Computed values

When thortveitite-type dizinc pyrophosphate is calculated with GGA-PBE, the density is 4.099 g/cm³, the mean distance to the nearest neighbour is 1.634 Å, the lattice constant a is 6.686 Å, the lattice constant b is 8.379 Å, the lattice constant c is 4.570 Å and the β of the conventional cell is 105.4 °. In experiments on Zn2P2O7 (α, C2/c), the density is 4.13 g/cm³ (single crystal, X-ray density, X-ray diffraction). When HfZr2In in Fm-3m is calculated with GGA-PBE, the density is 8.889 g/cm³, the mean distance to the nearest neighbour is 3.067 Å, the lattice constant a is 7.084 Å and the mean distance from the In site to its 8 nearest neighbours is 3.067 Å. When Ba₂InTaO₆ (barium indium tantalate) in P4/mmm is calculated with GGA-PBEsol, the density is 7.773 g/cm³, the mean distance to the nearest neighbour is 2.174 Å, the lattice constant a is 4.112 Å, the lattice constant c is 8.419 Å and the mean distance from the Ta site to its 2 nearest neighbours is 1.935 Å. We ran GGA-PBEsol on calcium silicide (Ca₅Si₃) in I4/mcm and found that its density is 2.265 g/cm³, its mean distance to the nearest neighbour is 2.899 Å, its lattice constant a is 7.562 Å, its lattice constant c is 14.59 Å and its mean distance from the Ca site to its first shell of neighbours is 3.285 Å. Experiment gives Ca5Si3 (I4/mcm) a density of 2.22 g/cm³ (Cr5B3 type, single crystal, X-ray density) and a = 7.649, c = 14.835 Å (diffraction). When barium phosphide (Ba₃P₄) in Fdd2 is calculated with r²SCAN, the density is 4.193 g/cm³, the mean distance to the nearest neighbour is 2.648 Å, the lattice constant a is 14.93 Å, the lattice constant b is 18.31 Å, the lattice constant c is 6.212 Å and the mean distance from the Ba site to its 8 nearest neighbours is 3.326 Å. Experimentally, it has a = 14.851, b = 18.236, c = 6.15 Å (on the paper's own axes). We ran GGA-PBEsol on tantalum tungsten carbide (TaWC) in P3m1 and found that its density is 16.14 g/cm³, its mean distance to the nearest neighbour is 2.133 Å, its lattice constant a is 3.073 Å, its lattice constant c is 4.739 Å and its mean distance from the Ta site to its 3 nearest neighbours is 2.164 Å. When indium gold oxide (InAuO) in Cmme is calculated with GGA-PBEsol, the density is 9.210 g/cm³, the mean distance to the nearest neighbour is 2.119 Å, the lattice constant a is 6.199 Å and the lattice constant c is 4.494 Å. When Cd4ZnO5 in R-3m is calculated with GGA-PBEsol, the density is 8.000 g/cm³, the mean distance to the nearest neighbour is 2.295 Å, the lattice constant a is 3.260 Å, the lattice constant c is 40.27 Å and the mean distance from the Cd site to its 6 nearest neighbours is 2.343 Å. When Sn₃Se₂O₄ in C2 is calculated with GGA-PBE, the density is 4.134 g/cm³, the mean distance to the nearest neighbour is 2.096 Å, the lattice constant a is 6.118 Å, the lattice constant b is 11.77 Å, the lattice constant c is 6.451 Å and the β of the conventional cell is 91.08 °. We ran GGA-PBE on Hf3TiSe8 in Pmm2 and found that its density is 5.628 g/cm³, its mean distance to the nearest neighbour is 2.567 Å, its lattice constant a is 3.727 Å, its lattice constant b is 10.53 Å, its lattice constant c is 9.137 Å and its mean distance from the Se site to its 2 nearest neighbours is 2.604 Å. When β′-NbRu is calculated with GGA-PBEsol, the density is 10.40 g/cm³, the mean distance to the nearest neighbour is 2.727 Å, the lattice constant a is 3.028 Å, the lattice constant c is 3.378 Å and the shortest distance from Ru to another atom is 2.727 Å. As measured, it has a = 3.106 Å (β' martensite, tetragonal, intermediate-temperature phase). When ScTaO4 in I-4m2 is calculated with GGA-PBE, the density is 5.965 g/cm³, the mean distance to the nearest neighbour is 2.006 Å, the lattice constant a is 3.955 Å, the lattice constant c is 10.32 Å and the mean distance from the Sc site to its 4 nearest neighbours is 2.064 Å. When niobium manganese nitride (NbMnN) in I4̄m2 is calculated with GGA-PBE, the density is 7.237 g/cm³, the mean distance to the nearest neighbour is 2.032 Å, the lattice constant a is 4.230 Å, the lattice constant c is 8.300 Å and the mean distance from the Nb site to its 3 nearest neighbours is 2.079 Å. When gold copper oxide (AuCuO₂) in R3̄m is calculated with GGA-PBE, the density is 8.250 g/cm³, the mean distance to the nearest neighbour is 1.911 Å, the lattice constant a is 3.536 Å, the lattice constant c is 16.31 Å and the mean distance from the Au site to its 6 nearest neighbours is 2.238 Å. We ran r²SCAN on K2CuSbI6 in Fm-3m and found that its density is 4.280 g/cm³, its mean distance to the nearest neighbour is 3.103 Å, its lattice constant a is 11.67 Å and its mean distance from the I site to its 2 nearest neighbours is 2.918 Å. When InI (indium monoiodide) in F4̄3m is calculated with r²SCAN, the density is 3.334 g/cm³, the mean distance to the nearest neighbour is 3.394 Å, the lattice constant a is 7.838 Å and the shortest distance from In to another atom is 3.394 Å. As measured, InI (orthorhombic, Cmcm) has a density of 5.31 g/cm³ (298 K).